compound  space group  system  functional  result  measured
ZrLa2MgO6  #148  -  SCAN  theoretical Eg 4.8 eV  -
PbCsSbBr6  #149  -  r2SCAN meta-GGA  formation enthalpy -1.2 eV/atom  -
BiZn2SbO6  #148  -  SevenNet-0 (machine-learned potential)  minimum optical phonon frequency ω_min at the Γ point (imaginary modes negative) 22.34 cm-1  -
Co3ScB2  #191  -  LDA (VWN)  D(E) averaged from about 0.4 eV below to about 0.4 eV above EF 0.599 states/eV per atom  -
RhRbF6  #166  -  PBEsol+SOC  D(E) averaged from about 0.2 eV below to about 0.2 eV above EF 0.815 states/eV per atom; maximum spin magnetic moment on a single atom 1.145 Bohr magnetons; largest single-atom μ_orb (magnitude) 0.212 Bohr magnetons  -
layered LiMoO2  R-3m  -  vdW-DF3-opt1  atomic volume 9 A^3/atom  -
ZnPtTiMg  #216  -  PBEsol+DMFT  largest local d moment surviving at long times in the paramagnet 0.157 Bohr magnetons; instantaneous d-shell moment (maximum over sites) 1.714 Bohr magnetons; ratio of the quasiparticle effective mass to the band mass 1.171  -
AlB2-type ZrB2  P6/mmm  -1.6% uniaxial strain along [1-100]  HSE06 hybrid DFT  D(E) averaged from about 0.2 eV below to about 0.2 eV above EF 0.080 states/eV per atom; energy relative to the unstrained structure 4.961 meV/atom; σ_uniaxial (tensile > 0) -9.809 GPa  -
SnMnCa  #129  -  PET-OMat-S (machine-learned potential)  atomic volume 25 A^3/atom  volume = 25.16 Å³/atom (diffraction)
LiAu3  #123  -  DFT-LDA  theoretical Eg 0.0 eV  -
SrCsF3  #167  -  GGA-PBEsol  average high-frequency dielectric constant 2.303; directionally averaged long-wavelength refractive index 1.518; ne − no -0.007  -
AlSi5Mo2Ru4  #139  -  PET-OMAD-S (machine-learned potential)  formation enthalpy -0.6 eV/atom  -
GaInPSb  #156  under biaxial strain of -3% in the (0001) plane  GGA-PBEsol  atomic volume 26 A^3/atom  -
IrNi2Ge4  R-3m  -  HSE06 hybrid DFT  theoretical Eg 0.0 eV  -
Al2Bi2BaO7  #155  -  AM05  theoretical Eg 3.2 eV  -
Li2TlPBr6  R-3  -  PET-OMat-S (machine-learned potential)  minimum optical phonon frequency ω_min at the Γ point (imaginary modes negative) 22.15 cm-1  -